Simulation summary

monoclinic Ta$_{2}$Mo$_{2}$SeTe$_{7}$ (Pm), +2.25% biaxial strain in the (001) plane
functional: r²SCAN+rVV10
a-axis lattice constant: 6.545 Å
b lattice parameter: 3.592 Å
c lattice constant: 13.40 Å
ρ: 8.056 g/cm3
mean nearest-neighbour (NN) spacing: 2.733 Å
shortest Te–neighbor distance in the first coordination shell: 2.693 Å

tetragonal Ba$_{2}$TiSnO$_{6}$ (P4/mmm)
functional: GGA-PBE
a-axis lattice constant: 4.119 Å
c lattice constant: 8.197 Å
ρ: 6.414 g/cm3
mean nearest-neighbour (NN) spacing: 2.192 Å
shortest Ba–neighbor distance in the first coordination shell: 2.860 Å
maximum first-shell Ba–neighbour separation r$_{max}$: 2.951 Å

w-indium(III) nitride
functional: GGA-PBE
a-axis lattice constant: 3.573 Å
c lattice constant: 5.777 Å
ρ: 6.699 g/cm3
mean nearest-neighbour (NN) spacing: 2.179 Å
measured: a = 3.538, c = 5.703 Å (wurtzite), density = 6.99 g/cm³ (wurtzite)

rhombohedral InGaNSb (R3m)
functional: GGA-PBE
a-axis lattice constant: 3.944 Å
c lattice constant: 20.04 Å
ρ: 5.910 g/cm3
mean nearest-neighbour (NN) spacing: 2.212 Å
shortest N–neighbor distance in the first coordination shell: 1.950 Å
maximum first-shell N–neighbour separation r$_{max}$: 1.950 Å

orthorhombic ordered InTe$_{0.5}$S$_{0.5}$ (Ima2)
functional: GGA-PBEsol
a-axis lattice constant: 6.741 Å
b lattice parameter: 8.129 Å
c lattice constant: 8.093 Å
ρ: 5.831 g/cm3
mean nearest-neighbour (NN) spacing: 2.796 Å
shortest Te–neighbor distance in the first coordination shell: 2.820 Å

monoclinic Pd$_{2}$Ni$_{2}$SiGe$_{3}$ (Pm), -1% biaxial strain in the (001) plane
functional: GGA-PBEsol
a-axis lattice constant: 5.422 Å
b lattice parameter: 3.424 Å
c lattice constant: 6.050 Å
ρ: 8.520 g/cm3
mean nearest-neighbour (NN) spacing: 2.368 Å
shortest Pd–neighbor distance in the first coordination shell: 2.369 Å

cubic Mn$_{3}$Ru$_{4}$AgO$_{12}$ (Im-3)
functional: PBE+U
a-axis lattice constant: 7.573 Å

orthorhombic ordered Ta$_{0.5}$Nb$_{0.5}$N (Ama2), +1.6% biaxial strain in the (100) plane
functional: GGA-PBE
a-axis lattice constant: 5.752 Å
b lattice parameter: 6.006 Å
c lattice constant: 10.40 Å
ρ: 11.16 g/cm3
mean nearest-neighbour (NN) spacing: 2.244 Å
shortest Ta–neighbor distance in the first coordination shell: 2.238 Å